Within r²SCAN, CaBaZr2O6 in Amm2, #38 is found to have a cell volume per atom of 14.3 Å³/atom.
Within r²SCAN, HfTa2Nb2C5 in Imm2, #44 is found to have a cell volume per atom of 11.4 Å³/atom.
Within MACE-MPA-0 (machine-learned potential), NiCuSe2S2 in P2/m, #10 is found to have a cell volume per atom of 17.6 Å³/atom.
Within MACE-MPA-0 (machine-learned potential), MgZnSnO4 in Imma is found to have a cell volume per atom of 11.8 Å³/atom.
Within PET-OMat-S (machine-learned potential), Cs4Li2InGaCl12 in I4/mmm, #139 is found to have a cell volume per atom of 29.6 Å³/atom.
HfZrO4 in P21 was studied in PBE, where its cell volume per atom equals 11.8 Å³/atom.
Within PBE, Y2ScInN4 in Pmmm is found to have a cell volume per atom of 13.6 Å³/atom.
Within PBEsol, Sc3InN4 in R-3m is found to have a cell volume per atom of 11.5 Å³/atom.
Within SevenNet-l3i5 (machine-learned potential), V2TaNbO8 in C222, #21 is found to have a cell volume per atom of 12.8 Å³/atom.
CaPbHfTiO6 in Pm was studied in SevenNet-0+D3(BJ) (machine-learned potential), where its cell volume per atom equals 13.2 Å³/atom.
Si4Ge3C in P-43m, #215 was studied in PBE, where its cell volume per atom equals 18.4 Å³/atom.
Within MACE-MPA-0 (machine-learned potential), Sn2SiGe3 in P3m1, #156 is found to have a cell volume per atom of 26.4 Å³/atom.
Within SevenNet-0 (machine-learned potential), Pb4SeS3 in Pm-3m, #221 is found to have a cell volume per atom of 27.8 Å³/atom.
HfZr2S2Se2Te2 in C2, #5 was studied in rVV10, where its cell volume per atom equals 27.6 Å³/atom.
Within PBEsol, yttrium oxide (Y2O3) in Pbcn, #60 is found to have a cell volume per atom of 13.8 Å³/atom. As measured, Y2O3 (Ia-3) has a volume of 14.91 Å³/atom (diffraction).
Hf2TiN3 in Immm, #71 was studied in PBE, where its cell volume per atom equals 11.1 Å³/atom.
Within PET-OMat-S (machine-learned potential), Mg3ZnO4 in R-3m, #166 is found to have a cell volume per atom of 9.8 Å³/atom.
Within MACE-MPA-0 (machine-learned potential), Co3RhAg2Cu2 in P1, #1 is found to have a cell volume per atom of 13.5 Å³/atom.
KNaH2 in P4/mmm, #123 was studied in PET-OMat-S (machine-learned potential), where its cell volume per atom equals 19.0 Å³/atom.
Within PBE, SnGeSi2O8 in C2, #5 is found to have a cell volume per atom of 16.3 Å³/atom.
B6N3AsP2 in P31m was studied in GFN1-xTB (tight binding), where its cell volume per atom equals 9.2 Å³/atom.
Within PBEsol, fcc nickel is found to have a cell volume per atom of 10.4 Å³/atom. Experimentally, it has a volume of 10.94 Å³/atom (293 K, diffraction).
CdGe3S4 in R3m, #160 was studied in PBE, where its cell volume per atom equals 21.0 Å³/atom.
MgLu2 in R32, #155 was studied in PBE, where its cell volume per atom equals 27.5 Å³/atom.
Within PBEsol, Pb4Si4C5Ge3 in Pm, #6 is found to have a cell volume per atom of 18.1 Å³/atom.
AgTlTe in Pnma, #62 was studied in PBE, where its cell volume per atom equals 28.8 Å³/atom. Experimentally, it has a volume of 27.63 Å³/atom (diffraction).
C in Fd-3m was studied in PBE, where its cell volume per atom equals 5.8 Å³/atom. As measured, it has a volume of 5.67 Å³/atom (313 K, diffraction).
Within SevenNet-0 (machine-learned potential), orthorhombic yttrium nickelate is found to have a cell volume per atom of 11.1 Å³/atom.
Si2GeC in P-4m2 was studied in PBEsol, where its cell volume per atom equals 15.0 Å³/atom.
bismuth oxytelluride (Bi2O2Te) in I4/mmm, #139 was studied in LDA, where its cell volume per atom equals 19.4 Å³/atom.
Within r²SCAN, SnSi5 in P3m1, #156 is found to have a cell volume per atom of 22.3 Å³/atom.
Within PBEsol, NiAuAg6In4 in Cm, #8 is found to have a cell volume per atom of 17.7 Å³/atom.